First-principles data

With PBE+U, we obtain for CsFePO₄ in Pna2₁ a largest local magnetic moment (spin contribution) of 3.720 μ_B. With WC, we obtain for rubidium lanthanum manganese arsenide (RbLaMn₄As₄) in C2/m a largest local magnetic moment (spin contribution) of 3.410 μ_B. Calculations on the Fe-Ru compound FeRu in R-3m with DFT-PBEsol (remark: not the ground state; doubtful) yield a largest local magnetic moment (spin contribution) of 1.955 μ_B and a total energy with respect to the P4/nmm structure of 68.08 meV per atom. In experiments on unstrained Sr2MnO4 (K2NiF4 type, I4/mmm), the ordered moment is 2.42 μB (for Mn, along c, neutron diffraction). With DFT-PBE, we obtain for strontium manganese oxide (Sr₂MnO₄) in I4/mmm (biaxially strained by -0.8% in the (001) plane) a largest local magnetic moment (spin contribution) of 2.571 μ_B, an elastic strain energy of 1.485 meV per atom and an average in-plane normal stress (+ tensile, − compressive) of -2.097 GPa. With PBE+U, we obtain for Eu5Si2Bi2 in Cmce a largest local magnetic moment (spin contribution) of 6.780 μ_B. In the lab, CrSBr (Pmmn) shows an ordered moment of 3.09 μB (for Cr, at 1.8 K, by neutron diffraction, on a powder). Calculations on CrSBr (chromium sulfide bromide) in Pmmn (ferromagnetic (010) sheets with alternating magnetization) with DFT-r2SCAN yield a largest local magnetic moment (spin contribution) of 2.817 μ_B. Calculations on sodium strontium manganese oxide (NaSrMnO₃) in Cmce with DFT-r2SCAN yield a largest local magnetic moment (spin contribution) of 3.630 μ_B. With DFT-r2SCAN, we obtain for bismuth iron aluminum oxide (Bi₂FeAlO₆) in P4/mmm (remark: doubtful) a largest local magnetic moment (spin contribution) of 2.224 μ_B. With PBE+D3(BJ), we obtain for tantalum tungsten rhenium selenide (TaW₂ReSe₈) in Pmm2 (-0.8% uniaxial deformation along [001]) (remark: doubtful) a largest local magnetic moment (spin contribution) of 0.240 μ_B. With DFT-HSE06, we obtain for cadmium manganese sulfide (Cd₃MnS₄) in Pmm2 a largest local magnetic moment (spin contribution) of 4.301 μ_B. With PBEsol+U, we obtain for sodium manganese telluride (Na₆MnTe₄) in P6₃mc (FM state) a largest local magnetic moment (spin contribution) of 4.372 μ_B. In experiments on NaCrS2 (R-3m), the ordered moment is 3 μB (O3-type layered, rhombohedral, for Cr, quoted experimental value). With DFT-HSE06, we obtain for O3-type sodium chromium disulfide in R-3m a largest local magnetic moment (spin contribution) of 3.044 μ_B.